DFT results

r2SCAN+U gives Ti2HfO6 (C2/m, No. 12) a cell volume per atom of 11.5 Å³ per atom.
HSEsol gives Zn12Mg11CaSe24 (Pm, No. 6) a cell volume per atom of 24.4 Å³ per atom.
HSE06 hybrid DFT predicts that GaAcO3 (Pm-3m, No. 221) has a cell volume per atom of 12.2 Å³ per atom.
r2SCAN meta-GGA gives Zr4ScN5 (Immm, No. 71) a cell volume per atom of 11.9 Å³ per atom.
HSE06 hybrid DFT gives InBiS2 (P2_1/c, No. 14) a cell volume per atom of 26.2 Å³ per atom.
r2SCAN+rVV10 predicts that PbSrO2 (P2_1/m, No. 11) has a cell volume per atom of 17.4 Å³ per atom.
r2SCAN+rVV10 predicts that BiCaNa (P4/nmm, No. 129) has a cell volume per atom of 35.7 Å³ per atom.
r2SCAN meta-GGA gives Al2VTi4CN2 (R3m, No. 160) a cell volume per atom of 12.2 Å³ per atom.
HSE06 hybrid DFT predicts that Y3Cu4InW8O32 (C2) (no spin) has a cell volume per atom of 12.3 Å³ per atom.
r2SCAN meta-GGA predicts that Co2Ca2Cl (P6_3/mmc, No. 194) has a cell volume per atom of 21.1 Å³ per atom.
In the lab, SrSiN2 (P21/c) shows a volume of 13.81 Å³/atom (diffraction). r2SCAN+rVV10 predicts that SrSiN2 (P21/c) has a cell volume per atom of 13.6 Å³ per atom.
r2SCAN meta-GGA predicts that Be3Tc (P4/mmm, No. 123) has a cell volume per atom of 9.6 Å³ per atom.
HSE06 hybrid DFT predicts that Ti2VO4 (C2/m) has a cell volume per atom of 11.1 Å³ per atom.
r2SCAN meta-GGA predicts that MgWB (Cmcm) has a cell volume per atom of 13.4 Å³ per atom.
In the lab, Lu (P63/mmc) shows a volume of 29.50 Å³/atom (diffraction). r2SCAN+rVV10 predicts that hexagonal close-packed Lu (no spin) has a cell volume per atom of 28.5 Å³ per atom.
r2SCAN meta-GGA predicts that CaNi2As2 (I4/mmm) has a cell volume per atom of 16.3 Å³ per atom.
In experiments on V2MnBaLi2O8 (P-3), the volume is 12.64 Å³/atom (293 K, diffraction). r2SCAN+U predicts that V2MnBaLi2O8 (P-3, No. 147) has a cell volume per atom of 12.5 Å³ per atom.
Measurements on TiS2 (P-3m1) find a volume of 19.14 Å³/atom (diffraction). r2SCAN meta-GGA predicts that TiS2 (P-3m1, No. 164) has a cell volume per atom of 20.2 Å³ per atom.
In the lab, PdSeO3 (P21/m) shows a volume of 15.14 Å³/atom (193 K, diffraction). r2SCAN+rVV10 predicts that PdSeO3 (P2_1/m, No. 11) has a cell volume per atom of 15.0 Å³ per atom.
r2SCAN meta-GGA predicts that Sn2Co2Th (P4/nmm, No. 129) has a cell volume per atom of 19.9 Å³ per atom.
r2SCANh gives Sn7ScO16 (Immm, No. 71) a cell volume per atom of 12.1 Å³ per atom.
r2SCANh gives Al8Cd16Ag8TeS31 (Cm, No. 8) a cell volume per atom of 23.5 Å³ per atom.
r2SCAN+rVV10 gives AlHg2CuS4 (I-4, No. 82) a cell volume per atom of 21.5 Å³ per atom.
HSE06 hybrid DFT gives Rb3CrNb4P8O32 (P1, No. 1) a cell volume per atom of 16.1 Å³ per atom.
r2SCAN meta-GGA gives PbAu (P6_3/mmc, No. 194) a cell volume per atom of 25.6 Å³ per atom.
r2SCAN meta-GGA gives Hf36In18CN18 (Cm) (no spin) a cell volume per atom of 16.7 Å³ per atom.
Experiment gives SiC (F-43m) a volume of 10.35 Å³/atom (diffraction). r2SCAN meta-GGA gives 3C-SiC (no spin) a cell volume per atom of 10.3 Å³ per atom.
r2SCAN meta-GGA gives ordered Ta0.5Nb0.5O2 (I4_1/a, No. 88) a cell volume per atom of 11.7 Å³ per atom.
Experiment gives CoSc2 (I4/mcm) a volume of 19.04 Å³/atom (diffraction). r2SCAN meta-GGA gives CoSc2 (I4/mmm, No. 139) (no spin) a cell volume per atom of 18.7 Å³ per atom.
DFT (PBEsol) gives AlZr2N MAX phase a cell volume per atom of 16.1 Å³ per atom.
As measured, Bi3AgS5 (C2/m) has a volume of 24.56 Å³/atom (293 K, diffraction). r2SCAN+rVV10 predicts that Bi3AgS5 (C2/m, No. 12) has a cell volume per atom of 24.5 Å³ per atom.
r2SCAN meta-GGA predicts that ZnHf4N2 (P6_3/mmc, No. 194) has a cell volume per atom of 15.5 Å³ per atom.